Simulation summary

Zr2MoRe2Os (Cmcm) by r²SCAN -> volume 17.5 Å3/atom
BaB2S (P4/nmm) by r2SCAN+rVV10 -> volume 19.1 Å3/atom
Y2CClF (P321) by r2SCAN+rVV10 -> volume 19.1 Å3/atom
Sb2Po3 (C2/m) by r2SCAN+D4 -> volume 35.3 Å3/atom
TlHfF7 (P21) by r²SCAN -> volume 14.8 Å3/atom
RbAuO4H4 (C2/m) by r2SCAN+rVV10 -> volume 11.5 Å3/atom
Nb10S18F3 (P3m1) by r2SCAN+rVV10 -> volume 22.7 Å3/atom
In2Tl2K2RbI7 (R-3m) by HSE06 -> volume 45.7 Å3/atom
Ta2TiN5 (Cmcm) by r²SCAN -> volume 12.5 Å3/atom
IrAl16Ga7In8O48 (P1) by HSE06 -> volume 11.5 Å3/atom
BiGaO4 (P2/c) by r²SCAN -> volume 11.5 Å3/atom
Na2KPO4 (I-42m) by r²SCAN -> volume 13.8 Å3/atom
W2CuN3 (P-6m2) by r²SCAN -> volume 10.8 Å3/atom
Zn4PS2Cl (I-42m) by HSE06 -> volume 21.1 Å3/atom
Ta5N6 (P6322) by r²SCAN -> volume 11.0 Å3/atom; vs experiment: Ta5N6 (P63/mcm): volume 10.92 Å³/atom (diffraction)
Cd8Cs16OTe15 (Pmn21) by r2SCAN+rVV10 -> volume 43.2 Å3/atom